DFT results

According to OFR2, Sn3C (P63mc, no. 186) has a density of states N(E) averaged over approximately EF ± 0.2 eV of 0.475 states/eV per atom.
According to rVV10, CdAt2 (R-3m, no. 166) has a compression modulus of 20 GPa.
At the r2SCAN level, SiGe (C2/m, no. 12) (under 2 GPa pressure) (remark: without LO-TO splitting) shows a highest optical phonon frequency at Γ of 503 cm⁻¹. Experimentally, Si0.5Ge0.5 (diamond-type random alloy, Fd-3m) has a highest zone-centre phonon of 490 cm⁻¹ (film, 300 K, Raman scattering).
At the HSE06 level, Y2ScPt6Pd3 (C2/m, no. 12) (+0.75% biaxial strain parallel to (010)) shows a density of states N(E) averaged over approximately EF ± 0.4 eV of 0.473 states/eV per atom, a strain energy per atom of 1.782 meV per atom and an average in-plane stress (σxx + σyy)/2 (tensile > 0) of 2.350 GPa.